{"compound": "Cs2O6IBr", "space_group": "Cm", "system": "-2% equibiaxial strain in (001)", "method": "GGA-PBEsol", "unit-cell edge length a [Å]": 6.411, "unit-cell parameter b [Å]": 6.327, "length of lattice vector c [Å]": 9.476, "density [g/cm^3]": 4.914, "mean nearest-neighbour distance [Å]": 2.031, "distance from oxygen to the closest atom in its first coordination shell [Å]": 1.678}
{"compound": "NbWAl10", "space_group": "P312", "system": "+2% biaxial strain in the (0001) plane", "method": "r²SCAN", "unit-cell edge length a [Å]": 5.004, "length of lattice vector c [Å]": 8.834, "density [g/cm^3]": 4.737, "mean nearest-neighbour distance [Å]": 2.752, "distance from tungsten to the closest atom in its first coordination shell [Å]": 2.737, "longest W bond length in the first coordination shell [Å]": 2.889}
{"compound": "gray antimony (Sb)", "system": "+2% equibiaxial strain in (0001)", "method": "GGA-PBEsol", "unit-cell edge length a [Å]": 4.411, "length of lattice vector c [Å]": 10.81, "density [g/cm^3]": 6.661, "mean nearest-neighbour distance [Å]": 2.957, "distance from antimony to the closest atom in its first coordination shell [Å]": 2.957, "longest Sb bond length in the first coordination shell [Å]": 3.301, "experiment": "unstrained Sb (grey, R-3m): density = 6.69 g/cm³; unstrained Sb (trigonal, R-3m): a = 4.307, c = 11.273 Å"}
{"compound": "GaCa4LiAs4", "space_group": "Cm", "system": "uniaxial strain ε = +2.4% along [001]", "method": "GGA-PBE", "unit-cell edge length a [Å]": 15.91, "unit-cell parameter b [Å]": 4.222, "length of lattice vector c [Å]": 7.400, "density [g/cm^3]": 3.586, "mean nearest-neighbour distance [Å]": 2.688, "distance from arsenic to the closest atom in its first coordination shell [Å]": 2.470}
{"compound": "Ti2CN", "space_group": "P3m1", "system": "-1.2% uniaxial strain along [0001]", "method": "GGA-PBE", "unit-cell edge length a [Å]": 3.044, "length of lattice vector c [Å]": 14.70, "density [g/cm^3]": 5.139, "mean nearest-neighbour distance [Å]": 2.129, "distance from titanium to the closest atom in its first coordination shell [Å]": 2.115, "longest Ti bond length in the first coordination shell [Å]": 2.170}
{"compound": "Al3GaZn2O8", "space_group": "Cm", "system": "uniaxial strain ε = -1% along [001]", "method": "GGA-PBE", "unit-cell edge length a [Å]": 17.38, "unit-cell parameter b [Å]": 3.137, "length of lattice vector c [Å]": 5.347, "density [g/cm^3]": 4.692, "mean nearest-neighbour distance [Å]": 1.919, "distance from gallium to the closest atom in its first coordination shell [Å]": 1.830}
{"compound": "rutile TaO2", "space_group": "P42/mnm", "method": "GGA-PBEsol", "unit-cell edge length a [Å]": 4.958, "length of lattice vector c [Å]": 2.850, "density [g/cm^3]": 10.10, "mean nearest-neighbour distance [Å]": 2.007, "distance from oxygen to the closest atom in its first coordination shell [Å]": 2.007, "longest O bond length in the first coordination shell [Å]": 2.068, "experiment": "a = 4.709, c = 3.065 Å (tetragonal), density = 10 g/cm³ (tetragonal, 298 K)"}
{"compound": "BaTe2", "space_group": "I4/mcm", "system": "+1% equibiaxial strain in (001)", "method": "GGA-PBEsol", "unit-cell edge length a [Å]": 7.137, "length of lattice vector c [Å]": 8.865, "density [g/cm^3]": 5.774, "mean nearest-neighbour distance [Å]": 3.051, "distance from tellurium to the closest atom in its first coordination shell [Å]": 2.806, "longest Te bond length in the first coordination shell [Å]": 2.806, "experiment": "unstrained BaTe2 (I4/mcm): a = 7.181, c = 8.898 Å (single crystal, single-crystal X-ray diffraction)"}
{"compound": "FeCo2CSn", "space_group": "P4/mmm", "system": "+1.5% equibiaxial strain in (001)", "method": "GGA-PBE", "unit-cell edge length a [Å]": 3.897, "length of lattice vector c [Å]": 3.853, "density [g/cm^3]": 8.638, "mean nearest-neighbour distance [Å]": 2.098, "distance from iron to the closest atom in its first coordination shell [Å]": 1.927, "longest Fe bond length in the first coordination shell [Å]": 1.927}
{"compound": "AlGaInP3", "space_group": "Cm", "system": "+1.5% equibiaxial strain in (100)", "method": "GGA-PBE", "unit-cell edge length a [Å]": 13.20, "unit-cell parameter b [Å]": 4.050, "length of lattice vector c [Å]": 5.745, "density [g/cm^3]": 3.658, "mean nearest-neighbour distance [Å]": 2.420, "distance from gallium to the closest atom in its first coordination shell [Å]": 2.392}
{"compound": "Zr3La4O12", "space_group": "R-3", "system": "-1% equibiaxial strain in (0001)", "method": "GGA-PBEsol", "unit-cell edge length a [Å]": 5.747, "length of lattice vector c [Å]": 26.67, "density [g/cm^3]": 6.669, "mean nearest-neighbour distance [Å]": 2.129, "distance from zirconium to the closest atom in its first coordination shell [Å]": 2.038, "longest Zr bond length in the first coordination shell [Å]": 2.151}
{"compound": "GaAlSc2O6", "space_group": "Cm", "method": "GGA-PBE", "unit-cell edge length a [Å]": 11.96, "unit-cell parameter b [Å]": 3.089, "length of lattice vector c [Å]": 6.408, "density [g/cm^3]": 4.143, "mean nearest-neighbour distance [Å]": 1.942, "β (conventional cell) [deg]": 106.8}
{"compound": "Ni4Pt2FeCo", "space_group": "Pmmm", "method": "DFT-LDA", "unit-cell edge length a [Å]": 3.580, "unit-cell parameter b [Å]": 3.587, "length of lattice vector c [Å]": 7.151, "density [g/cm^3]": 13.38, "mean nearest-neighbour distance [Å]": 2.528, "distance from cobalt to the closest atom in its first coordination shell [Å]": 2.525}
{"compound": "Na2TaNbO6", "space_group": "Pmm2", "system": "at 12 GPa", "method": "r²SCAN", "unit-cell edge length a [Å]": 3.867, "unit-cell parameter b [Å]": 7.734, "length of lattice vector c [Å]": 3.908, "density [g/cm^3]": 5.907, "mean nearest-neighbour distance [Å]": 2.035, "distance from oxygen to the closest atom in its first coordination shell [Å]": 1.846}
{"compound": "karrooite (Ti2MgO5)", "space_group": "Cmcm", "method": "GGA-PBE", "unit-cell edge length a [Å]": 3.753, "unit-cell parameter b [Å]": 9.815, "length of lattice vector c [Å]": 10.12, "density [g/cm^3]": 3.562, "mean nearest-neighbour distance [Å]": 1.899, "distance from magnesium to the closest atom in its first coordination shell [Å]": 2.023, "experiment": "a = 3.745, b = 9.728, c = 9.99 Å (diffraction, on the paper's own axes), density = 3.66 g/cm³ (theoretical full density)"}
{"compound": "PtTi2ZrSi4", "space_group": "Pm", "system": "uniaxial strain ε = +1.5% along [010]", "method": "GGA-PBE", "unit-cell edge length a [Å]": 5.268, "unit-cell parameter b [Å]": 3.796, "length of lattice vector c [Å]": 6.314, "density [g/cm^3]": 6.553, "mean nearest-neighbour distance [Å]": 2.586, "distance from zirconium to the closest atom in its first coordination shell [Å]": 2.687}
{"compound": "Na4SbCoO5", "space_group": "Cmcm", "method": "PBE+U", "unit-cell edge length a [Å]": 10.08, "unit-cell parameter b [Å]": 5.842, "length of lattice vector c [Å]": 10.53}
{"compound": "SnPbCs2Cl6", "space_group": "P4/m", "method": "GGA-PBEsol", "unit-cell edge length a [Å]": 7.731, "length of lattice vector c [Å]": 5.622, "density [g/cm^3]": 3.976, "mean nearest-neighbour distance [Å]": 2.933, "distance from chlorine to the closest atom in its first coordination shell [Å]": 2.769, "longest Cl bond length in the first coordination shell [Å]": 2.831}
{"compound": "ZnCa4O5", "space_group": "I4/mmm", "system": "uniaxial strain ε = +1.6% along [001]", "method": "GGA-PBE", "unit-cell edge length a [Å]": 3.371, "length of lattice vector c [Å]": 23.86, "density [g/cm^3]": 3.744, "mean nearest-neighbour distance [Å]": 2.287, "distance from zinc to the closest atom in its first coordination shell [Å]": 2.214, "longest Zn bond length in the first coordination shell [Å]": 2.384}
{"compound": "Fe2BaPAs", "space_group": "I4mm", "method": "r²SCAN", "unit-cell edge length a [Å]": 3.849, "length of lattice vector c [Å]": 12.55, "density [g/cm^3]": 6.340, "mean nearest-neighbour distance [Å]": 2.442, "distance from barium to the closest atom in its first coordination shell [Å]": 3.374, "longest Ba bond length in the first coordination shell [Å]": 4.281}
{"compound": "Al12NbTaTi2", "space_group": "Pmmm", "system": "uniaxial strain ε = -2% along [100]", "method": "r²SCAN", "unit-cell edge length a [Å]": 3.747, "unit-cell parameter b [Å]": 7.707, "length of lattice vector c [Å]": 8.589, "density [g/cm^3]": 4.642, "mean nearest-neighbour distance [Å]": 2.686, "distance from aluminum to the closest atom in its first coordination shell [Å]": 2.684}
{"compound": "zinc blende HgSe", "space_group": "F-43m", "system": "under 1 GPa", "method": "GGA-PBEsol", "unit-cell edge length a [Å]": 6.094, "density [g/cm^3]": 8.205, "mean nearest-neighbour distance [Å]": 2.639, "distance from mercury to the closest atom in its first coordination shell [Å]": 2.639, "longest Hg bond length in the first coordination shell [Å]": 2.639, "(V − V_0)/V_0 [%]": -1.786, "experiment": "HgSe (sphalerite, F-43m) at ambient pressure: density = 8.25 g/cm³; HgSe (zincblende, F-43m) at ambient pressure: a = 6.08 Å"}
{"compound": "SnHfSe2Te2", "system": "freestanding sheet", "method": "GGA-PBE", "unit-cell edge length a [Å]": 3.877, "unit-cell parameter b [Å]": 7.020, "mean nearest-neighbour distance [Å]": 2.759, "thickness t measured between outermost atomic centres [Å]": 3.414, "distance from tin to the closest atom in its first coordination shell [Å]": 2.788, "longest Sn bond length in the first coordination shell [Å]": 2.966}
{"compound": "Bi2In2LuAs", "space_group": "P-6m2", "method": "DFT-LDA", "unit-cell edge length a [Å]": 4.686, "length of lattice vector c [Å]": 10.95, "density [g/cm^3]": 7.159, "mean nearest-neighbour distance [Å]": 2.733, "distance from arsenic to the closest atom in its first coordination shell [Å]": 2.656, "longest As bond length in the first coordination shell [Å]": 2.706}